Formula & Symmetry & Case & expt. & Theory & Result \\
\hline
Cs1 Cu1 P1 Se2 Te1 & P2$_{1}$/c & - & - & r²SCAN & crystal density 4.58 g cm⁻³; decomposition energy (negative if stable) 16 meV/atom; atomization energy per atom 3.12 eV/atom \\
Cu11Zn3GeS15 & Cm & wavelength: 555, thickness: 200 & - & r²SCAN & lowest plasma energy ħω_p over all polarisations 0.94 eV; ratio of the second-largest to the largest principal plasma energy 0.99; energy width ΔE of the transparent range above the lowest plasmon resonance 0.14 eV; R at 555 nm 8 %; localized surface plasmon resonance quality factor −ε$_{1}$/ε$_{2}$ at 555 nm 0.00; CIE L* 36 \\
Al4SeS5 & C2 & - & - & Meep, on r2SCAN with the gap of HSE06 & metalens zone efficiency at 532 nm 70 % \\
thallium vanadium oxide Tl$_{5}$VO$_{5}$ & P1 & - & - & DD-r2SCANH with spin-orbit coupling & excess of the smallest direct bandgap over the fundamental bandgap at the DD-r2SCANH level 0.05 eV \\
L12 Ni3Pt & Pm-3m & (111) surface & - & r²SCAN & WF 4.9 eV \\
ordered GeSb$_{0.5}$As$_{1.5}$ & Pbam & - & - & r2SCAN+rVV10 & calculated min. direct gap 1.01 eV \\
cesium silver telluride CsAgTe & R3m & - & - & r2SCAN+rVV10 & crystal density 5.25 g cm⁻³; atomization energy per atom 2.83 eV/atom \\
half-Heusler HfCoSb & F-43m & - & Young's modulus = 192 GPa (sound velocities) & r²SCAN & rigidity modulus 92 GPa; modulus of elasticity 229 GPa \\